K2P2SO5 (space group Imm2, #44) by HSE06 => calculated smallest direct gap 5.480 eV
Ga2PSb (space group R3m, #160), (0001) in-plane biaxial strain of -1.2% by revPBE0+SOC => calculated smallest direct gap 0.718 eV, energy relative to the unstrained cell 3.316 meV/atom, mean in-plane stress, positive in tension -1.840 GPa
Ga3AlAsSb2P (space group Pm) by HSEsol => calculated smallest direct gap 1.074 eV
cubic BaF2 (space group Fm-3m), started as C2/m by BLYP => calculated smallest direct gap 6.735 eV [lab value: smallest direct gap 11.0 eV (far-UV reflectance)]
TlAlSSe (space group Pm) by HSE06+D3(BJ) => calculated smallest direct gap 0.922 eV, hole mass (harmonic mean over directions) 0.305 m_e
chalcopyrite ZnSnN2, (001) in-plane biaxial strain of +1% by HSE06 => calculated smallest direct gap 1.179 eV, energy relative to the unstrained cell 1.439 meV/atom, mean in-plane stress, positive in tension 1.695 GPa
CdHg4Se5 (space group Imm2) by r2SCAN0 => calculated smallest direct gap 0.832 eV
InGaN2 (space group P-4m2, #115), P = 20 GPa by r²SCAN => calculated smallest direct gap 1.047 eV [lab value: In0.5Ga0.5N (alloy, wurtzite, P63mc): band gap 1.75 eV (film, 295 K, optical absorption)]
Zn6SSe4Te (space group P3m1, #156) by PBEsol+U => calculated smallest direct gap 0.509 eV
Mg3BeN2O (space group P4/mmm, #123) by LDA => calculated smallest direct gap 1.628 eV
RbYSeTe (space group R3m, #160) by HSE06 => calculated smallest direct gap 3.068 eV, hole mass (harmonic mean over directions) 0.406 m_e
CdZn3S3Te (space group Cm), +3% uniaxial strain along [100] by revPBE0 => calculated smallest direct gap 1.795 eV, energy relative to the unstrained cell 4.419 meV/atom, uniaxial stress, positive in tension 1.993 GPa
In3Al4P4As3 (space group R3m, #160) by HSE06 => calculated smallest direct gap 1.496 eV, hole mass (harmonic mean over directions) 0.263 m_e
Tl2AlH5 (space group P4/mmm, #123) by PBEsol => calculated smallest direct gap 0.951 eV
K2TlCl3 (space group Immm, #71), (100) in-plane biaxial strain of +1% by DSH => calculated smallest direct gap 6.648 eV
CClF3 (space group Cmc21), at 8 GPa by r2SCAN+D3(BJ)-ATM => calculated smallest direct gap 7.227 eV